Calculated properties

rhombohedral InGaZnO4 [R3m, #160], pressure: 5 GPa by PET-OMAD-S (machine-learned potential) -> volume 11.4 Å³ per atom
hexagonal Y4InAl [P-6m2, #187] by PET-OMat-S (machine-learned potential) -> volume 27.5 Å³ per atom
MAX-phase Mo2GaC, +2% biaxial strain parallel to (0001) by MACE-MPA-0 (machine-learned potential) -> volume 13.5 Å³ per atom
hexagonal Hf2Zr3TiN6 [P-62m, #189] by PBEsol -> volume 11.3 Å³ per atom
rhombohedral ThCdNAs [R-3m, #166], -1.5% uniaxial deformation along [11-20] by PBEsol -> volume 20.1 Å³ per atom
monoclinic Si5Se7 [C2/m, #12] by SOGGA11 -> volume 19.3 Å³ per atom
CaAlGa3O7 [P1] by PBEsol -> volume 13.2 Å³ per atom
Y2Sc2Se3S [Pm], -3% biaxial strain in the (001) plane by LDA -> volume 19.6 Å³ per atom
reidite (ZrSiO4), pressure: 10 GPa by r²SCAN -> volume 9.5 Å³ per atom [experiment: ZrSiO4 (I41/a) at ambient pressure: volume 10.09 Å³/atom (diffraction)]
rhombohedral La2Rh3Ge [R-3m, #166], -4.5% biaxial strain parallel to (0001) by PET-OMat-S (machine-learned potential) -> volume 18.3 Å³ per atom
In2AlNSb2 [I-4m2] by MACE-MPA-0 (machine-learned potential) -> volume 26.1 Å³ per atom
orthorhombic Ca3SiO [Imma, #74], -3.6% uniaxial deformation along [010] by HSE06 -> volume 20.4 Å³ per atom [experiment: unstrained Ca3SiO (Pnma): volume 20.98 Å³/atom (diffraction)]